FeCu4In (F-43m) by PET-OMat-S (machine-learned potential) (remark: not the ground state) → V/N 13.7 Å^3/atom
ordered CaZnSi₀.₅Ge₀.₅ (C2/m) by DFT-r2SCAN → V/N 21.3 Å^3/atom
orthorhombic CsPbBr₃, -1.6% uniaxial strain along [010] by DFT-r2SCAN → V/N 38.3 Å^3/atom; vs expt.: unstrained CsPbBr3 (Pnma): volume 39.83 Å³/atom (diffraction)
Cd5S2Se2Te (R3m) by PET-OMat-S (machine-learned potential) → V/N 23.5 Å^3/atom
Cd2Zn3S4Se (I-4m2) by AM05 → V/N 22.1 Å^3/atom
L12 CoPt₃ by DFT-HSE06 → V/N 14.6 Å^3/atom; vs expt.: volume 14.06 Å³/atom (diffraction)
SrPtTeO₆ (P312), -3% biaxial strain in the (0001) plane by DFT-PBEsol → V/N 13.8 Å^3/atom
Pb₃Sn₂S₄Se (R3m), +0.8% biaxial strain in the (0001) plane by DFT-PBEsol → V/N 25.5 Å^3/atom
Ba₃NP (P6₃/mmc) by r²SCAN+SOC → V/N 29.6 Å^3/atom
K₂Ba₂BiSb (P4̄m2), -0.75% biaxial strain in the (100) plane by CHGNet 0.3.0+D3(BJ) (machine-learned potential) → V/N 46.0 Å^3/atom
Sb₂S₂Se (R3̄m), at 1.5 GPa by r²SCAN+rVV10 → V/N 24.3 Å^3/atom
Ca₂Sn₃O₈ (C2/m) by DFT-HSE06 → V/N 13.8 Å^3/atom
ordered Cs₀.₅K₀.₅H (R3m) by DFT-r2SCAN → V/N 26.9 Å^3/atom
ZrNb (P4/nmm) by DFT-HSE06 → V/N 20.5 Å^3/atom
BaLuO₆I (P312), +2% biaxial strain in the (0001) plane by DFT-r2SCAN → V/N 16.8 Å^3/atom
Y₂SiTe (P4/mmm) by DFT-HSE06 → V/N 27.0 Å^3/atom
ordered MgZn₀.₅Cd₀.₅HfO₄ (Imm2) by DFT-HSE06 → V/N 12.3 Å^3/atom
IrPtGeSi (Pmc2₁) by MACE-MPA-0 (machine-learned potential) → V/N 15.6 Å^3/atom
Cu2CdSiS2Te2 (C2), -2% uniaxial strain along [001] by r²SCAN+D3(BJ)-ATM → V/N 22.8 Å^3/atom
Ba₂LaTaO₆ (R3̄), -2.4% biaxial strain in the (10-10) plane by DFT-r2SCAN → V/N 15.8 Å^3/atom
ordered Ga₀.₂₅Al₀.₇₅P₀.₇₅Sb₀.₂₅ (Cm), at 4 GPa by PET-OMat-S (machine-learned potential) → V/N 21.8 Å^3/atom
K₂CdSnS₄ (I4̄2m), +0.5% biaxial strain in the (110) plane by DFT (LDA) → V/N 23.7 Å^3/atom
HfVGa (P4/nmm) by DFT-r2SCAN → V/N 16.7 Å^3/atom
rock-salt BaO (Fm-3m), at 4 GPa by DFT-r2SCAN → V/N 20.3 Å^3/atom
TiRhAg₂ (I4/mmm), at 1.5 GPa by OFR2 → V/N 15.2 Å^3/atom
Nb₃Mo₃RuCu (Pmm2) by HSEsol → V/N 15.3 Å^3/atom
InCu (P63/mmc) by AM05 → V/N 18.3 Å^3/atom
löllingite (FeAs₂) by DFT-PBEsol → V/N 14.7 Å^3/atom; vs expt.: volume 15.24 Å³/atom (diffraction)
HfBC (P6₃/mmc) by DFT (LDA) → V/N 9.0 Å^3/atom
CaMoO₄ (P4/nbm) by optB86b-vdW → V/N 12.7 Å^3/atom; vs expt.: CaMoO4 (I41/a): volume 12.98 Å³/atom (diffraction)
sphalerite (ZnS) by DFT-r2SCAN → V/N 19.5 Å^3/atom; vs expt.: volume 19.09 Å³/atom (diffraction)
Ta4W (R-3m) by EAM (force field) → V/N 17.5 Å^3/atom